DFT results

Calculations on Co1 Ir2 Mo1 in Ama2, No. 40 with PBEsol yield a calculated electronic band gap of 0.00 eV.

Calculations on the (11-20) face of F6 Ga1 Ni1 Tl1 in P312, No. 149 (t_film = 7.8 Å) with r2SCAN yield a calculated electronic band gap of 2.73 eV.

With HSE06, we obtain for the (100) surface of YNi2Al2 in I4/mmm (3.9 Å film) a calculated electronic band gap of 0.00 eV.

With HSE06, we obtain for the (110) face of Cu1 Ni4 in I4/m, No. 87 (t_film = 11.7 Å) a calculated electronic band gap of 0.00 eV.

With r2SCAN+SOC, we obtain for the (100) face of Ge2 Hf1 Sc2 in P4/mbm, No. 127 (t_film = 10.7 Å) a calculated electronic band gap of 0.00 eV.

Calculations on the (110) face of Hf4 Rh5 Sc1 in P4/mmm, No. 123 (t_film = 6.9 Å) with r2SCAN+SOC yield a calculated electronic band gap of 0.00 eV.

Calculations on a (0001) film of Fe2Co3 (about 8 Å thick ({111} on the underlying cubic axes)) with PBEsol yield a calculated electronic band gap of 0.00 eV.

Calculations on Pd8Al in I4/mmm with PBEsol+DMFT yield a calculated electronic band gap of 0.00 eV.

Calculations on Cd1 Mg2 S6 Zn3 in P31m, No. 157 with evGW0@PBEsol yield a calculated electronic band gap of 3.70 eV.

With PBEsol+D3(BJ), we obtain for the (100) face of Ag1 K1 Se1 in P4/nmm, No. 129 (t_film = 4.4 Å) a calculated electronic band gap of 0.83 eV.

With HISS, we obtain for a two-dimensional crystal of Pb1 Se2 Sn1 in R3m, No. 160 (1 monolayer) a calculated electronic band gap of 1.29 eV.

Calculations on the (11-20) face of K4 Sb2 Zn1 in R-3m, No. 166 (t_film = 11.9 Å) with HSE06 yield a calculated electronic band gap of 1.14 eV.

With HSE03+SOC, we obtain for Ge3 La1 Ru1 in I4mm, No. 107 a calculated electronic band gap of 0.00 eV.

Calculations on Cs2 F6 Pb1 in P-3m1, No. 164 with HSE06 yield a calculated electronic band gap of 5.95 eV.

With r2SCAN+rVV10, we obtain for Se6 Sn2 Zr1 in P-31c, No. 163 (remark: doubtful: so small a gap may close between the k-points) a calculated electronic band gap of 0.03 eV.

With HSE03, we obtain for Ba3 Ca1 H4 Mg4 P4 in I4mm, No. 107 a calculated electronic band gap of 1.96 eV.

Experiment gives bulk Al1 Au2 (phase not stated) a band gap of 0 eV (metallic, no gap). With HSE06, we obtain for the (110) face of Al1 Au2 in Fm-3m, No. 225 (t_film = 4.2 Å) a calculated electronic band gap of 0.00 eV.

With HISS, we obtain for the (100) face of Ga1 N6 Sc3 Y2 in C2/m, No. 12 (t_film = 20.6 Å) a calculated electronic band gap of 1.96 eV.

With r2SCAN, we obtain for the (11-20) face of Ba3 Sr1 in P-6m2, No. 187 (t_film = 4.3 Å) a calculated electronic band gap of 0.00 eV.

With HSEsol, we obtain for Hf2VS4Se2 in C2/m (remark: doubtful) a calculated electronic band gap of 0.40 eV.

With HISS+SOC, we obtain for the (001) face of Al8 Ir2 V1 in Immm, No. 71 (t_film = 11.1 Å) a calculated electronic band gap of 0.00 eV.

Calculations on the (100) face of La3 Pd1 in Pnma, No. 62 (t_film = 10.8 Å) with TASK yield a calculated electronic band gap of 0.00 eV.

Calculations on Al1 Nb2 Ru2 in C2/m, No. 12 with HSE06 yield a calculated electronic band gap of 0.00 eV.

With HSE06, we obtain for a (110) thin film of Al5 Cu1 Ru4 (~9 Å thick ({310} of the parent cubic lattice), outermost Ru replaced by Pt) a calculated electronic band gap of 0.00 eV.

Experimentally, Br4 Cs2 I2 Sn1 (alloy, Fm-3m) has an optical gap of 1.63 eV (film, UV-vis-NIR absorption edge). Calculations on the (100) face of Br4 Cs2 I2 Sn1 in I4/mmm, No. 139 (t_film = 11.9 Å) with HSE12 yield a calculated electronic band gap of 2.51 eV.

Calculations on a (101) thin film of Au1 In4 Rh1 (~7 Å thick ({111} of the parent cubic lattice), outermost In replaced by Tl) with HISS+SOC yield a calculated electronic band gap of 0.00 eV.

With HSE06, we obtain for strontium thioaluminate in I422, No. 97 a calculated electronic band gap of 4.97 eV.

Calculations on a (10-10) film of ScPtSn (about 8 Å thick) with HSE06 yield a calculated electronic band gap of 0.00 eV.

Calculations on the (110) face of Cu1 Hf5 Zn4 in P4/mmm, No. 123 (t_film = 9.2 Å) with HSE06 yield a calculated electronic band gap of 0.00 eV.

Calculations on a two-dimensional crystal of Pt1 Se8 Sn2 Ta1 in Pm, No. 6 (2-layer) with HISS+SOC yield a calculated electronic band gap of 0.00 eV.

Calculations on a (11-20) film of CuCoS2 (about 12 Å thick (on the ordered crystal's own axes), with Cd for the outermost Co) with HSEsol yield a calculated electronic band gap of 0.00 eV.

With r2SCAN+SOC, we obtain for the (10-10) face of Ag1 Au2 Sr1 Zn2 in P-3m1, No. 164 (t_film = 3.9 Å) a calculated electronic band gap of 0.00 eV.